- ScSbF6 in P21: r2SCAN+rVV10 computed least direct gap 4.56 eV
- Y11Ta5O28 in C2/m: r²SCAN volume 12.9 Å³/atom
- GaSnO2 in P21/c: r2SCAN+rVV10 volume 14.7 Å³/atom
- NiAs-type RhBi: r2SCAN+rVV10 shear modulus 48 GPa, Young's modulus 128 GPa
- BaRu2O5 in Cmmm: r²SCAN bulk modulus 183 GPa
- α-MnTe in P63/mmc: r²SCAN largest atomic moment 4.38 μB, magnetisation 0.00 T, lead of parallel spins over the best other order -151 meV per magnetic atom; vs observed: ordered moment = 5 μB (NiAs type, for Mn)
- tetragonal Fe3B in I-4: r²SCAN energy of formation -0.14 eV/atom
- Be6Al2O9 in P-31m: r²SCAN shear modulus 154 GPa, Young's modulus 372 GPa
- Nb9O21(AsO4) in I-4, gap: HSE06, wavelength: 589, thickness: 500: an independent-particle absorption spectrum (r2SCAN, shifted to HSE06's gap) computed height of the onset of absorption above the band gap 0.53 eV, refractive index at 589 nm 2.25, birefringence at 589 nm 0.020
- SrAuSnF7 in P1: r²SCAN computed band gap 0.00 eV
- VTe in P4/nmm: r2SCAN+rVV10 volume 25.6 Å³/atom; vs observed: VTe (P63/mmc): volume = 20.61 Å³/atom (diffraction)
- Zr2FeN in P63/mmc: r²SCAN bulk modulus 138 GPa
- AlTiMo3N6 in P6322, (11-22) surface plane: PBEsol surface energy 2.20 J/m2
- GaV2O4 in C2/c: r2SCAN+U volume 10.6 Å³/atom
- ScPtSi in Pnma: revTPSS computed band gap 0.00 eV
- Gd2IrO5 in C2/m: r2SCAN+rVV10 density 8.86 g/cm³, energy above competing phases 43 meV/atom, cohesive energy 6.51 eV/atom, states at Fermi level 0.07 per eV per atom
- GaCrMoTe4 in P-1: r2SCAN+rVV10 density 6.17 g/cm³, energy above competing phases 115 meV/atom, cohesive energy 3.53 eV/atom, states at Fermi level 0.24 per eV per atom
- MoAl12 in Im-3, (310) surface plane: r²SCAN work function 4.20 eV
- CrTeI in F-43m: r2SCAN+rVV10 density 5.69 g/cm³, energy above competing phases -6 meV/atom, cohesive energy 3.11 eV/atom
- ordered Mg0.5Zn0.5Se in P3m1: HSE06 computed band gap 2.29 eV
- Na2MgSc2Te5 in C2/m, (100) surface plane: r2SCAN+rVV10 surface energy 0.40 J/m2
- YbYI5 in R3m: r2SCAN+rVV10 net moment 0.00 μB/atom
- CaSc2Ni in P4/nmm: r²SCAN (remark: the magnetic order is undecided) net moment 0.03 μB/atom
- Ca2Bi2(PO4)3Cl in P1: r2SCAN+rVV10 shear modulus 24 GPa, Young's modulus 63 GPa